Compound, Space group, Case, Method, Calculated VBM–CBM gap [eV], lab value
fluorite-type PtGa2, Fm-3m, -, LAK, 0.0, "band gap = 0 eV (CaF2 type, a metal, no gap)"
MgZnSSe, P3m1, -, LDA, 1.6, -
AlBPSb, P3m1, -, HSEsol, 1.2, -
HfTaC, R3m, -, LDA, 0.0, -
InP3, R-3m, -, LDA (VWN), 0.0, -
stannite Cu2ZnGeS4, -, -, B3LYP, 1.8, "band gap = 2.25 eV (stannite, 300 K, direct)"
zincblende CdTe, F-43m, -1.5% biaxial strain in the (001) plane, HSE06, 1.6, unstrained CdTe (F-43m): band gap = 1.49 eV (300 K)
2H-AlP, -, -, rVV10, 2.0, AlP (phase not stated): band gap = 2.5 eV (rounded value)
LiTiTe2, P-3m1, -, GGA-PBE, 0.0, -
antifluorite Li2Te, Fm-3m, -, HSE06@PBE, 3.1, -
GaAl2SbP2, P3m1, -, GGA-PBE, 0.0, -
MgZn2O3, I-4m2, -, HSE06@PBE, 3.2, "MgZn2O3 (alloy, P63mc): band gap = 3.99 eV (film, optical transmission)"